Formula  Symmetry  Case  Functional  Remark  Result  expt.
TaNbP2  Cm  neutral H interstitial, 24-atom cell, from the pure elements  GGA-PBE  doubtful: it includes the strain energy of another functional's geometry  defect formation energy -0.10 eV  -
TiSn2O4  P42/mbc  -  GGA-PBEsol  -  lattice parameter along the a axis 8.474 Å; lattice parameter c 5.915 Å  a = 8.492, c = 5.923 Å (X-ray diffraction)
GaInSe2  -  isolated sheet  GGA-PBEsol  doubtful  VBM depth below vacuum 5.84 eV  -
zinc-blende GaAs  F-43m  (110) surface, 12.2 Å film  SCAN  -  VBM depth below vacuum 5.10 eV  ionisation energy 5.48 eV (single crystal, (110) face, 1x1 surface)
iron monoaluminide  -  (110) surface slab, ~8 Å thick, outermost Al replaced by Ti  LDA  -  computed E_gap 0.00 eV  -
AlNi2As(010) slab  Pmc21  5.7 Å slab  optB88-vdW  doubtful: it includes the strain energy of another functional's geometry  E_surf 0.99 J m-2  -
SiCO4  Cc  -  rev-vdW-DF2  doubtful: it includes the strain energy of another functional's geometry  formation energy per atom -1.86 eV/atom  -
HfNCl  Pmmn  neutral Cl vacancy, 24-atom cell, from the pure elements  PBE+D3(BJ)  -  defect formation energy 4.53 eV  -
zinc silicon nitride  P3m1  neutral Si interstitial, biaxial ε_∥ = -0.75%, (0001) plane in the ordered lattice's basis, cell size 36 atoms  LDA  -  computed widest DOS gap near the Fermi level E_F 0.715 eV; computed electronic gap between occupied and empty levels 0.715 eV  -
AgAu(11-20) slab  P-6m2  4.4 Å slab  GGA-PBE  -  E_vac − E_F 4.85 eV  -
Pd4S  P-421c  (100) surface, 10.1 Å film  GGA-PBE  -  density of electronic states g(E) within roughly 0.2 eV on either side of the Fermi level 0.920 states/eV per atom  -
InAg3  -  (10-10) surface slab, approximately 8 Å thick  r²SCAN  doubtful  density of electronic states g(E) within roughly 0.2 eV on either side of the Fermi level 0.306 states/eV per atom  -
ZnRhIrGe  F-43m  -  GGA-PBE  -  volume 14.1 Å3/atom  -
Al2Ga3InP6  Pmm2  neutral P-site vacancy (site 3 of 4), 24-atom cell, chemical potentials of the pure elements  GGA-PBEsol  -  defect formation energy 3.51 eV  -
BiSbTe3  -  isolated sheet  GGA-PBEsol  -  conduction band minimum below the vacuum level 4.36 eV  -
AlIn3Mg2O8  R-3m  -  GGA-PBEsol  -  formation energy per atom -2.21 eV/atom  -
cotunnite-type barium chloride  -  -  GGA-PBEsol  -  volume 28.4 Å3/atom  volume 29.24 Å³/atom (diffraction)
lithium zinc phosphide  F-43m  -  PET-MAD-S 1.6 (machine-learned potential)  -  modulus of rigidity (Hill average) 55.51 GPa; Young's modulus (Voigt–Reuss–Hill average) 130.3 GPa; elastic constant C11 130.8 GPa; elastic constant C12 34.56 GPa; elastic constant C44 61.04 GPa; polycrystalline Poisson's ratio ν (Hill average) 0.174  -
Ge3SiO8  C2/m  -  GGA-PBE  doubtful: it includes the strain energy of another functional's geometry  formation energy per atom -1.81 eV/atom  -
Pd2GeSi  Pmn21  (100) surface, 7.0 Å film  WC  -  E_vac − E_F 4.46 eV  -
In3Se2S  -  isolated sheet  HSE06@PBE  -  VBM depth below vacuum 6.55 eV  -
MoWNbSi6(100) slab  Fmm2  6.8 Å slab  GGA-PBEsol  -  E_vac − E_F 4.18 eV  -
Mo2S3Se  C2/m  isolated sheet, 2 layers thick  GLLB-SC  doubtful  electron band mass 0.64 mₑ  -
WTaO4(010) slab  Cmmm  10.6 Å slab  r²SCAN  -  average nearest-neighbor distance ⟨d_NN⟩ 1.970 Å; height difference between the highest and lowest nuclei in the film 9.992 Å; shortest interatomic distance 1.872 Å  -
tetragonal perovskite strontium hafnate(100) slab  -  11.6 Å slab  GGA-PBEsol  -  conduction band minimum below the vacuum level 1.87 eV  -
β-tin silicon  -  neutral C interstitial, 32-atom cell, chemical potentials of the pure elements  MACE-MPA-0 (machine-learned potential)  -  defect formation energy 1.62 eV  -
diamond-cubic germanium(111) slab  -  H-capped slab of thickness 16.4 Å  GGA-PBEsol  -  VBM depth below vacuum 4.35 eV  -
CoCu3  Pm-3m  -  GGA-PBE  -  volume 11.8 Å3/atom  -
molybdenum tetraboride(110) slab  Immm  7.6 Å slab  rev-vdW-DF2  -  E_vac − E_F 5.23 eV  -
FeRuZnGe  I4/mmm  -  GGA-PBE  -  density of electronic states g(E) within roughly 0.4 eV on either side of the Fermi level 0.875 states/eV per atom; spin polarisation of the electronic states near the Fermi level -57.96 %; largest atomic spin magnetic moment 1.635 μB  -
LiFeP  P4/nmm  -  r2SCAN+rVV10  -  density of electronic states g(E) within roughly 0.2 eV on either side of the Fermi level 0.483 states/eV per atom  -
GaIn3P3As  Cm  -  PBE+D3(BJ)+SOC  doubtful: it includes the strain energy of another functional's geometry  formation energy per atom -0.20 eV/atom  -